formula; space group; system; functional; remark; result; observed
GaNi₂SrSi; P4/nmm; -; hybrid DFT (HSE06); doubtful: it relaxed to a cell whose proportions differ from the given one's by over 8%; computed energy band gap 0.00 eV; -
CaCuAuSn2; P2/m; 1 + 1 superlattice; PET-MAD-S 1.6 (machine-learned potential); -; formation enthalpy -0.41 eV/atom; -
HfSSe; -; ultrathin sheet; PBE0@PBE; -; IP 6.62 eV; -
CuAlPt₂W₂; P4mm; 1 + 1 superlattice; DFT-PBEsol; -; DOS within ~0.4 eV of E_F 0.566 states/eV per atom; -
L21 AlNi₂Ta; -; -; EAM (force field); -; "v_L (polycrystal) 4.098 km s⁻¹; transverse wave speed c_T in a polycrystalline solid 1.690 km s⁻¹; Debye temperature Θ_D from the average sound velocity 237.9 K"; Debye temperature 299 K (Heusler)
ordered ScTa₀.₅Nb₀.₅N₂; P3m1; 3 + 3 superlattice; DFT (r2SCAN); -; atomic volume 10.9 Å^3/atom; -
CuCeOS; P4/nmm; -; hybrid DFT (HSE06); -; largest atomic spin magnetic moment 0.958 μB; -
Al₂IrCo; P4/mmm; 2 + 2 superlattice; DFT (r2SCAN); -; magnetic moment 0.10 Bohr magnetons per atom; -
NiCoWMo; P4/mmm; 2 + 2 superlattice; DFT-PBEsol; -; formation enthalpy 0.02 eV/atom; -
Cu₃CoCd₂Mg₂; P4/mmm; 2 + 2 superlattice; HSEsol; -; computed energy band gap 0.00 eV; -
AuAgCuPt₂Ba; Cccm; 1 + 1 superlattice; hybrid DFT (HSE06); -; formation enthalpy -0.39 eV/atom; -
Ni4CuAu; P-3m1; 1 + 1 superlattice; DFT (LDA); -; magnetic moment 0.32 Bohr magnetons per atom; -
ordered Ba₀.₅Sr₀.₅CdBiH; P2₁/m; 2 + 2 superlattice; DFT (r2SCAN); -; "mean interatomic distance between barium and its 4 nearest neighbouring atoms 2.719 Å; mean interatomic distance between strontium and its 4 nearest neighbouring atoms 2.561 Å"; -
ordered PdPtSi₀.₅Ge₀.₅; P3m1; 1 + 1 superlattice; DFT-PBEsol; -; atomic volume 15.2 Å^3/atom; -
NiCo₂Ru₃; P3m1; -; DFT-PBEsol; -; magnetic moment 0.62 Bohr magnetons per atom; -
Ni₃PdCo₂; P3m1; -; DFT (r2SCAN); -; magnetic moment 1.03 Bohr magnetons per atom; -
ordered Zn₀.₅Cd₀.₅Se; R3m; 1 + 1 superlattice; DD-r²SCANH; -; computed energy band gap 1.94 eV; Zn0.5Cd0.5Se (alloy, F-43m): band gap 2.1 eV (experimental value quoted from Adachi's 2009 compilation)
GaScYLaC; Pmmm; 1 + 1 superlattice; OFR2; -; DOS within ~0.4 eV of E_F 0.529 states/eV per atom; -
PdFeLaSb₂; P4/nmm; -; MACE-MPA-0 (machine-learned potential); -; formation enthalpy -0.65 eV/atom; -
PdNiSc₂; P4/mmm; 3 + 3 superlattice; SevenNet-l3i5 (machine-learned potential); -; atomic volume 17.1 Å^3/atom; -
InGaP2; Cmmm; 3 + 3 superlattice; DFT (r2SCAN); -; atomic volume 24.1 Å^3/atom; -
GaFeRuCr; F4̄3m; -; PBEsol+DMFT; -; "largest persistent d-electron local moment in the paramagnet 1.267 μB; largest instantaneous d-shell magnetic moment 2.283 μB; quasiparticle mass enhancement 2.237"; -
Ba₄SbBiO; I4mm; -; MACE-MPA-0 (machine-learned potential); -; compression modulus 27 GPa; -
Nb₃Si; Pmmn; -; DFT-PBEsol; -; "power reflection coefficient at 589 nm 58.88 %; index of refraction at 589 nm 3.450; Im(ñ) at 589 nm 3.709; index of refraction at 193 nm 1.490; Im(ñ) at 193 nm 2.527"; -
Au₄Ni₂RuFe; P4mm; 1 + 1 superlattice; PET-OMat-S (machine-learned potential); -; compression modulus 156 GPa; -
TiHfO; P2/c; 2 + 2 superlattice; PBEsol+DMFT; -; "largest persistent d-electron local moment in the paramagnet 0.057 μB; largest instantaneous d-shell magnetic moment 1.549 μB; quasiparticle mass enhancement 1.145"; -
BaSi₂ (barium disilicide); P6/mmm; -; DFT (LDA); -; formation enthalpy -0.43 eV/atom; BaSi2 (Pnma): formation enthalpy -140 kJ/mol (powder, Knudsen effusion vapour pressures)
ZnAg₂BaGe; Imm2; -; hybrid DFT (HSE06); -; formation enthalpy -0.23 eV/atom; -
TiZrSi; P4/nmm; 1 + 1 superlattice; DFT (LDA); -; formation enthalpy -0.51 eV/atom; -
IrRh2Ga3; P4/mmm; -; DFT-PBEsol; -; "elastic constant C33 292.4 GPa; elastic constant C44 76.87 GPa; Poisson's ratio (Hill) 0.360; v_L (polycrystal) 5.028 km s⁻¹; transverse wave speed c_T in a polycrystalline solid 2.354 km s⁻¹; Debye temperature Θ_D from the average sound velocity 331.0 K"; -
Ti2CuZn3; R-3m; -; DFT-PBEsol; -; "DOS within ~0.4 eV of E_F 0.718 states/eV per atom; near-E_F spin polarization -3.66 %; largest atomic spin magnetic moment 0.980 μB"; -
TiWTa₂; P4/mmm; -; DFT-PBEsol; -; atomic volume 16.8 Å^3/atom; -